Computed values

Within GGA-PBEsol, a neutral missing oxygen atom (next to 1 Ti and 1 Zr) in TiZrPb2O6 (No. 8) (30-atom supercell, referenced to the pure elements) is found to have a defect formation energy of 5.03 eV. Within GGA-PBE, a neutral O vacancy (site 2 of 2) in Na2TaNbO6 (R3) (40-atom cell) (remark: doubtful: the moment doesn't fit the electron count, so bands are partly filled on this k-mesh) is found to have a net spin magnetization integrated over the cell of 1.116 μ_B and a max. atomic spin moment ms of 0.127 μ_B. Within LDA, a neutral O interstitial in MgZn3O4 (P3m1) (32-atom cell) is found to have a largest displacement magnitude among host-lattice atoms of 0.849 Å. When Cu3TaS4 (P-43m) is measured, a = 5.514 Å (powder). Within r²SCAN, sulvanite-type Cu3TaS4 (P-43m) is found to have a lattice constant a of 5.495 Å. FeB-type TiSi (Pnma) was studied in GGA-PBE, where its near-Fermi-level density of states (DOS, window half-width ≈ 0.2 eV) equals 0.312 states/eV per atom. Within PBE+D3(BJ), an ultrathin sheet of Sn3S5Se (No. 146) (number of layers: 1) is found to have a mean nearest-neighbor separation of 2.596 Å, a thickness excluding van der Waals radii of 3.119 Å and a lattice constant a of 6.388 Å. Within GGA-PBEsol, FeMo2 (P-3m1) is found to have a lattice constant a of 4.347 Å, a length of lattice vector c of 2.576 Å, a crystal density of 9.761 g cm⁻³, a mean nearest-neighbor separation of 2.576 Å and a minimum atomic pair distance r_min of 2.576 Å. Within LDA, a sheet of Ge2SSe (P21/m) (1 layer) is found to have a formation enthalpy of -0.16 eV per atom. Within PBE+D3(BJ), an iodine dopant on a selenium site (site 2 of 2) in Pt3S2Se4 (No. 164) (1 out of 16) is found to have a lattice constant a of 3.714 Å, a length of lattice vector c of 14.58 Å, a mean dopant-site bond length (CN = 3) of 2.694 Å and a change in average atomic volume of 2.237 %. PtIrGeSi (No. 26) was studied in MACE-MPA-0 (machine-learned potential), where its Voigt–Reuss–Hill shear modulus equals 72.41 GPa and its Hill-averaged Young's modulus equals 193.3 GPa. Within PET-OMat-S+D3(BJ) (machine-learned potential), a neutral Te vacancy (site 4 of 5) in Zn6SeTe5 (P3m1) (36-atom cell, from the pure elements) is found to have a defect formation energy of 3.09 eV. A tin dopant on an indium site in 3R-InCuO2 (dopant: Sn, 25%) was studied in GGA-PBEsol, where its lattice constant a equals 3.328 Å, its length of lattice vector c equals 17.41 Å, its mean dopant-site bond length (CN = 6) equals 2.144 Å and its change in average atomic volume equals 1.646 %.